We ran DFT-LDA on trigonal Ca3NaO9Ta2 (P-3m1, #164) and found that its near-Fermi-level density of states (DOS, window half-width ≈ 0.4 eV) is 0.504 states/eV per atom.
When C3GaTi4 MAX phase (+1% equibiaxial strain in (0001)) is calculated with GGA-PBEsol, the near-Fermi-level density of states (DOS, window half-width ≈ 0.4 eV) is 0.261 states/eV per atom, the E_strain is 3.175 meV atom⁻¹ and the direction-averaged in-plane stress σip (positive for tension) is 4.371 GPa.
We ran PET-OMAD-S+D3(BJ) (machine-learned potential) on monoclinic SSe2 (P21, #4) (at 8 gigapascals) and found that its volume is 18.8 Å^3/atom.
We ran HSE06+D3 on C7H7NO2S4 (P21/c) (at 2 GPa) and found that its lattice constant a is 6.048 Å, its b lattice parameter is 3.850 Å, its length of lattice vector c is 39.55 Å, its D_calc is 1.914 g/cm^3, its average distance from each atom to its closest neighbor is 1.254 Å and its shortest S–X distance (X in the first shell) is 1.707 Å. In the lab, C7H7NO2S4 (P21/c) shows a = 6.239, b = 3.993, c = 40.372 Å (100 K, synchrotron powder X-ray diffraction, on the paper's own axes).
We ran HISS on rhombohedral MoPt3 (R-3m, #166) and found that its theoretical energy band gap is 0.00 eV.
We ran r2SCAN meta-GGA on tetragonal Ag10HfTi (I4/mmm, #139) (uniaxially strained by +0.5% along [001]) and found that its volume is 17.6 Å^3/atom.
We ran r2SCAN meta-GGA on rhombohedral CuInO6Si2 (R3, #146) (+1% equibiaxial strain in (0001)) and found that its theoretical minimum direct band gap is 0.775 eV.
We ran r2SCAN meta-GGA on trigonal Pt3Ti2W (P3m1, #156) (at 12 gigapascals) and found that its total magnetic moment per atom is 0.26 μB per atom.
We ran DFT-LDA on orthorhombic AgAl2Ni (Imm2, #44) and found that its near-Fermi-level density of states (DOS, window half-width ≈ 0.2 eV) is 0.391 states/eV per atom and its average band velocity magnitude at EF is 6.917 10⁵ m/s.
When orthorhombic B2GaP3 (Imm2, #44) is calculated with rSCAN, the theoretical energy band gap is 0.70 eV.
When monoclinic C2MoN4RuTa4 (Cm, #8) (+1.5% equibiaxial strain in (001)) is calculated with r2SCAN meta-GGA, the theoretical energy band gap is 0.00 eV.
We ran GGA-PBEsol on tetragonal Ge3Mo4W (I4/mcm, #140) and found that its near-Fermi-level density of states (DOS, window half-width ≈ 0.4 eV) is 0.688 states/eV per atom.
When orthorhombic AlAs (Cmcm, #63) is calculated with vdW-DF2 (remark: doubtful), the volume is 21.3 Å^3/atom. Measurements on AlAs (F-43m) find a volume of 22.67 Å³/atom (diffraction).
When cubic Pd3V (Pm-3m, #221) (uniaxially strained by +4.5% along [001]) is calculated with MEAM (force field), the E_strain is 10.15 meV atom⁻¹ and the stress along the uniaxial loading direction (positive for tension) is 5.235 GPa.
When monoclinic AgI4Ni (C2, #5) is calculated with MACE-MPA-0 (machine-learned potential), the formation energy per atom is -0.27 eV atom⁻¹.
When rhombohedral As7Ga5In2 (R3m, #160) is calculated with HSE06 hybrid DFT, the theoretical minimum direct band gap is 0.678 eV.
We ran PBEsol+DMFT on tetragonal CoFeRu4Sc6 (P4/mmm, #123) and found that its largest persistent d-electron local moment in the paramagnet is 1.127 μ_B, its maximum instantaneous local moment of a d shell is 1.950 μ_B and its quasiparticle mass enhancement factor m*/mb is 1.696.
When rhombohedral C2HfMo3N2 (R-3m, #166) is calculated with HSE06 hybrid DFT, the near-Fermi-level density of states (DOS, window half-width ≈ 0.2 eV) is 0.530 states/eV per atom.
We ran GGA-PBEsol on Tl2CdSiS4 (I-42m) and found that its lowest Γ-point phonon frequency excluding acoustic modes (imaginary reported as negative) is 22.11 cm^-1.
We ran HSE06 hybrid DFT on WMn2AlB4 (Pmmm) (remark: doubtful) and found that its arithmetic mean of the Voigt and Reuss shear moduli is 127.9 GPa, its Young's modulus (Voigt–Reuss–Hill average) is 282.5 GPa, its isotropic Poisson ratio (VRH) is 0.104, its longitudinal wave velocity of the polycrystalline aggregate is 6.095 km s⁻¹, its isotropic aggregate VS is 4.052 km s⁻¹ and its Debye temperature (elastic) is 618.7 K.
When rhombohedral FH4Na5 (R-3m, #166) is calculated with mBJ, the CBM effective mass is 0.66 mₑ.
We ran r2SCAN meta-GGA on trigonal OSc2 (P-3m1, #164) and found that its formation energy per atom is -2.12 eV atom⁻¹.
When tetragonal AgNbO4Zn (I-4, #82) (under biaxial strain of +1.5% in the (001) plane, other dimensions fixed) is calculated with r2SCAN meta-GGA, the E_strain is 2.053 meV atom⁻¹ and the direction-averaged in-plane stress σip (positive for tension) is 1.577 GPa.
We ran DFT-LDA on monoclinic CdMg3SeTe4Zn (Cm, #8) (remark: doubtful: it includes the strain energy of another functional's geometry) and found that its formation energy per atom is -0.69 eV atom⁻¹.